compound	symmetry	case	experiment	theory	remark	highest-frequency Γ mode without LO–TO splitting [cm-1]
Nb2C (diniobium carbide)	P-3m1	-	-	DFT-PBEsol	without LO-TO splitting	632
tetragonal potassium niobate	-	-	KNbO3 (orthorhombic perovskite, Amm2): highest zone-centre phonon 601 cm⁻¹ (ceramic, Raman)	DFT-HSE06	without LO-TO splitting	663
K6AgAuO2	P-6m2	-	-	DFT-HSE06	without LO-TO splitting	390
MnRuPtAl	F-43m	-	-	DFT-r2SCAN	without LO-TO splitting	300
CsRbHCl	R3m	+0.8% equibiaxial strain in (0001)	-	DFT (LDA)	without LO-TO splitting	580
Pb3SnO6	R-3	under uniaxial strain of +2% in the [11-20] direction, other dimensions fixed	-	DFT-PBEsol	without LO-TO splitting	611
BaZnSi	P6_3/mmc	-	-	DFT-r2SCAN	without LO-TO splitting	254
ordered In0.2Al0.8As0.2Sb0.8	R3m	-	-	DFT-r2SCAN	without LO-TO splitting	354
SrLa2SnO6	R-3	under uniaxial strain of -4.5% in the [11-20] direction, other dimensions fixed	-	DFT-r2SCAN	without LO-TO splitting	671
C15 NbCr2	Fd-3m	+0.8% [001] uniaxial strain	-	DFT-HSE06	without LO-TO splitting	416
InAuSn	I4/mmm	-	-	DFT-r2SCAN	without LO-TO splitting	155
ZrNb3C4	Pmmm	-	-	DFT-PBEsol	without LO-TO splitting	654
ZnTiF6 (zinc hexafluorotitanate)	C2/m	-	-	DFT-r2SCAN	without LO-TO splitting	667
CoNi2CuAl4	Pmmm	-	-	SevenNet-l3i5 (machine-learned potential)	without LO-TO splitting	350
TiWS2Se2	Cm	-	-	GFN1-xTB (tight binding)	doubtful: it relaxed to a cell whose proportions differ from the given one's by over 8%; without LO-TO splitting	392
SnTi3CGe3	P3m1	-	-	DFT-HSE06	without LO-TO splitting	737